- BiSbS2Br2 (P-1): DFT (LDA) K0 32 GPa
- Na3WO3F3 (R3): PET-OMat-S+D3(BJ) (machine-learned potential) K0 51 GPa
- TiPtS2Se2 (Cm): rev-vdW-DF2 K0 40 GPa
- TiNbSnC (P63mc): DFT-PBEsol K0 167 GPa
- Ca-Cd-Bi compound Ca2CdBi2 (Cmc2_1): PET-OMat-S (machine-learned potential) K0 29 GPa
- cubic BAs (F-43m), at 3 GPa: AFQMC K0 158 GPa; vs experiment: BAs (zinc blende, F-43m) at ambient pressure: bulk modulus = 148 GPa
- ordered ZnSe0.625Te0.375 (P3m1): PET-OMAD-S (machine-learned potential) K0 56 GPa
- potassium thallium tantalum selenide KTl2TaSe4 (I-42m): N12 K0 18 GPa
- Ga3AlNSb2As (Pm): PET-MAD-S 1.6 (machine-learned potential) K0 69 GPa
- strontium magnesium bismuth antimonide SrMg2BiSb (Cmcm): PBEsol+D3(BJ) K0 42 GPa
- AgGa4AlTe8 (P-42m): DFT (LDA) K0 38 GPa
- barium titanium nitride BaTiN2 (I-42d): DFT-PBEsol K0 102 GPa
- Ca2Sb2O7 (C2/m): MACE-MPA-0+D3(BJ) (machine-learned potential) K0 77 GPa; vs experiment: Ca2Sb2O7 (Imma): bulk modulus = 154.6 GPa (295 K, high-pressure X-ray diffraction to 9.23 GPa)
- Ag-Cu-Ga compound Ag4Cu2Ga (I4/mmm): PET-OMat-S (machine-learned potential) K0 88 GPa
- Hf2N2Te (P6_3/mmc): DFT-PBEsol K0 154 GPa
- yttrium niobium oxide YNbO4 (P2/c): PET-OMAD-S (machine-learned potential) K0 155 GPa
- titanium nickel phosphide TiNi2P2 (P-3m1): MACE-MPA-0 (machine-learned potential) K0 146 GPa
- sodium manganese tin chloride Na2MnSnCl6 (R3): PET-OMat-S (machine-learned potential) K0 27 GPa
- Cs3PS3 (R3m): DFT-PBEsol K0 15 GPa
- SrCaTi2F10 (C2): SevenNet-0+D3(BJ) (machine-learned potential) K0 64 GPa
- In5AlP4As2 (P3m1): PET-MAD-S 1.6 (machine-learned potential) K0 59 GPa
- Ga2AlP2As (Cm): GFN1-xTB (tight binding) K0 64 GPa
- magnesium cadmium zinc sulfide MgCdZnS3 (P6_3mc): DFT-PBEsol K0 64 GPa
- Ca3BSbO3 (P6_3/mmc): DFT-PBEsol K0 65 GPa